Calculated properties

Compound; Symmetry; Functional; Shear modulus [GPa]; Elastic modulus [GPa]; experiment
PtAg5; P-3m1; DFT-r2SCAN; 39; 106; -
orthorhombic Sc₂Nb₃Si₃; Amm2, orthorhombic; DFT-r2SCAN; 92; 229; -
hexagonal SrCu; P6₃/mmc, hexagonal; r2SCAN+rVV10; 11; 30; -
cubic V₆GaBi; Pm-3, cubic; DFT-r2SCAN; 73; 181; -
monoclinic Dy₂NiSi₂; C2/m, monoclinic; r2SCAN+rVV10; 70; 173; -
tetragonal HfTaMn; I4mm, tetragonal; DFT-r2SCAN; 80; 209; -
trigonal Ca₅Ta₄O₁₅; P-3c1, trigonal; DFT-r2SCAN; 73; 190; -
orthorhombic SrNi₃B; Imma, orthorhombic; DFT-r2SCAN; 50; 131; -
ZrFeSb; F-43m; DFT-r2SCAN; 71; 176; -
monoclinic Ac₅Ir₂O₁₂; C2/m, monoclinic; DFT-r2SCAN; 51; 135; -
rhombohedral AgBi₂Te₄; R-3m, rhombohedral; r2SCAN+rVV10; 9; 24; -
rhombohedral GdNi₃; R-3m, rhombohedral; DFT-r2SCAN; 58; 154; -
orthorhombic Ho₃AlC₃; Pnma, orthorhombic; r2SCAN+D4; 64; 165; -
tetragonal ErPO₄; I4₁/amd, tetragonal; DFT-r2SCAN; 73; 191; -
orthorhombic Mn₅Co₆Al; Cmmm, orthorhombic; DFT-r2SCAN; 126; 313; -
IrSb; P63/mmc; DFT-r2SCAN; 68; 182; -
Ti2Co3Sn; P-3m1; DFT-r2SCAN; 96; 243; -
orthorhombic MoCo₂B₄; Immm, orthorhombic; DFT-r2SCAN; 199; 494; Young's modulus = 420 GPa (nanoindentation)
SrCrO4; P21/c; DFT-r2SCAN; 29; 74; -
hexagonal Ta₅Al₃C; P6₃/mcm, hexagonal; DFT (LDA); 133; 328; -
hexagonal Y₂Si₃O₉; P6₃/mcm, hexagonal; DFT-r2SCAN; 42; 114; -
hexagonal BiPO₄; P3₁21, trigonal; r2SCAN+rVV10; 45; 112; -
Zr3InN; Cmcm; DFT-r2SCAN; 79; 197; -
hexagonal Zr₂TcAl₃; P6₃/mmc, hexagonal; DFT-r2SCAN; 89; 221; -